Simulation summary

Formula & Symmetry & Case & Method & Remark & Result & experiment \\
\hline
Mo2IrRh & P4/mmm & +2.4% biaxial strain in the (001) plane, other dimensions held & HSE06 & - & density of states within about 0.2 eV of the Fermi level 0.409 states/eV per atom; mean Fermi velocity 8.398 10⁵ m/s; energy relative to the unstrained cell 37.48 meV/atom; mean in-plane stress, positive in tension 16.35 GPa & - \\
trigonal PtTe$_2$ & #164 & +0.5% uniaxial deformation along [11$\bar{2}$0] & PET-OMat-S (machine-learned potential) & without LO-TO splitting & top optical phonon 170 cm⁻¹ & - \\
tetragonal YScO$_2$S & #99 & - & PBEsol & doubtful & lattice thermal conductivity along the c axis at 300 K 9.467 W/(m K) & - \\
rhombohedral SiB & #160 & - & LDA & - & volume 10.1 Å³ per atom & - \\
rhombohedral ordered Ga$_{0.5}$In$_{0.5}$Se & #160 & - & vdW-DF-cx & - & lowest optical phonon at the zone centre (negative if imaginary) 67.96 cm⁻¹ & - \\
Sr4MgAsP7 & Cm & - & PBEsol & - & mean electron mass 0.41 electron masses & - \\
tetragonal Cs$_2$NaAsBr$_2$Cl$_4$ & #139 & - & HSE06 & - & density 3.487 g/cm³; mean distance to the nearest neighbour 2.816 Å; lattice constant a 7.534 Å; lattice constant c 11.16 Å; mean distance from Br to its 2 nearest neighbours 2.791 Å; mean distance from Cl to its 2 nearest neighbours 2.664 Å & - \\
cubic Ba$_3$MgGe$_2$ & #224 & - & SOGGA & - & computed band gap 0.00 eV & - \\
tetragonal HfSiO$_4$ & #141 & uniaxially strained by +1.5% along [001], zero transverse strain & r2SCAN & without LO-TO splitting & top optical phonon 1000 cm⁻¹ & unstrained HfSiO4 (I41/amd): highest zone-centre phonon = 1018 cm⁻¹ (Raman spectroscopy) \\
cubic MgHfAg$_2$ & #225 & - & LDA & - & bulk modulus 121 GPa & - \\
PdNi2Ga & P4/mmm & -1.6% biaxial strain in the (110) plane & MS-PBEl & - & net moment 0.24 μB per atom & - \\
Cs4TlBr5 & I4 & - & LDA & doubtful: it includes the strain energy of another functional's geometry & energy of formation -1.78 eV per atom & - \\